First-principles data

When niobium monosulfide (NbS) (space group I4_1md) is calculated with MACE-MPA-0 (machine-learned potential), the average volume per atom is 15.5 Å³ per atom. As measured, NbS (P-6m2) has a volume of 15.55 Å³/atom (diffraction). We ran GGA-PBEsol on Ce2Cu2O2TeS (space group Imma) and found that its net magnetization is 0.25 μB/atom.